Crystal & Space group & System & Method & Remark & Result & observed \\
\hline
HfO$_{4}$Si & P2 & -1.5% uniaxial strain along [010] & DFT (PBEsol) & - & atomic volume 18.5 Å³/atom & unstrained HfO4Si (I41/amd): volume 10.73 Å³/atom (diffraction) \\
CdPbTe2 & P3m1 & - & r2SCAN meta-GGA & - & D$_{calc}$ 5.839 g cm⁻³; nearest-neighbor distance averaged over all atoms 2.911 Å; lattice parameter along the a axis 4.631 Å; c-axis length 8.800 Å; mean distance d$_{avg}$ of the 4 nearest atoms from the Pb site 3.171 Å & - \\
ordered Cs$_{0.25}$K$_{0.75}$ & Fm$\bar{3}$m & - & SevenNet-l3i5 (machine-learned potential) & - & lowest optical phonon frequency at Γ (imaginary shown as negative) -35.92 1/cm & - \\
zinc-blende BeSe & F$\bar{4}$3m & - & PBEsol+D3 & - & atomic volume 16.6 Å³/atom & - \\
ordered HfSe$_{1.5}$Te$_{0.5}$ & P3m1 & P3m1 order with 25% unlike pairs & PBE+D3(BJ) & - & N(E) within ~0.4 eV of E$_{F}$ 0.184 states/eV per atom & - \\
tetragonal rutile O$_{2}$Sn & - & +1% biaxial strain in the (110) plane & rigid-ion Morse (force field) & without LO-TO splitting & highest optical phonon frequency at Γ 841 1/cm & unstrained O2Sn (rutile, P42/mnm): highest zone-centre phonon 777 cm⁻¹ (single crystal, B2g mode) \\
BiLa$_{2}$O$_{6}$Ti & R3 & - & DFT (PBEsol) & - & net spin moment 0.10 Bohr magnetons per atom & - \\
Al$_{5}$BN$_{6}$ & P3m1 & - & DFT-LDA & - & atomic volume 9.6 Å³/atom & - \\